Calculated properties

We ran CHGNet 0.3.0 (machine-learned potential) on ε-Ag₃Sn [Pmmn] (+0.8% (010) biaxial strain) and found that its volume is 20 Å³ per atom. Measurements on unstrained Ag3Sn (Pmmn) find a volume of 18.49 Å³/atom (diffraction).

When ordered Ta₀.₄Nb₀.₆N [R3̄m] (under 5 GPa pressure) is calculated with PET-MAD-S 1.6 (machine-learned potential), the volume is 11 Å³ per atom.

When ordered Sc₀.₅Al₀.₅N [P3m1] is calculated with PET-MAD-S 1.6+D3(BJ) (machine-learned potential), the volume is 12 Å³ per atom.

When V₂Al₅ [P4/mbm] (uniaxial [100] strain of +0.5%) is calculated with DFT-PBEsol, the volume is 16 Å³ per atom.

When CoFe [P2₁/m] is calculated with DFT-PBEsol, the volume is 11 Å³ per atom. In experiments on CoFe (Pm-3m), the volume is 11.66 Å³/atom (diffraction).

We ran DFT-PBEsol on AlBNP [R3m] and found that its volume is 11 Å³ per atom.

We ran MACE-MPA-0 (machine-learned potential) on Ga2Al4PAs5 [Cm] and found that its volume is 23 Å³ per atom.

When Rh₅B₄ [P6₃/mmc] (under 15 GPa pressure) is calculated with DFT-r2SCAN, the volume is 10 Å³ per atom. Measurements on Rh5B4 (P63/mmc) at ambient pressure find a volume of 10.72 Å³/atom (diffraction).

We ran DFT-PBEsol on K₂Zn₆O₇ [P4₂/mnm] (-1.5% (100) biaxial strain) and found that its volume is 13 Å³ per atom. Measurements on unstrained K2Zn6O7 (P42nm) find a volume of 13.20 Å³/atom (diffraction).

When 2H-MoTe2 [P63/mmc] (at 1 GPa) is calculated with rev-vdW-DF2, the volume is 25 Å³ per atom. As measured, MoTe2 (P63/mmc) at ambient pressure has a volume of 24.96 Å³/atom (diffraction).

When GeSiC2 [R3m] is calculated with optB88-vdW, the volume is 12 Å³ per atom.

When CuSbCl4 [P2/m] is calculated with vdW-DF2, the volume is 26 Å³ per atom.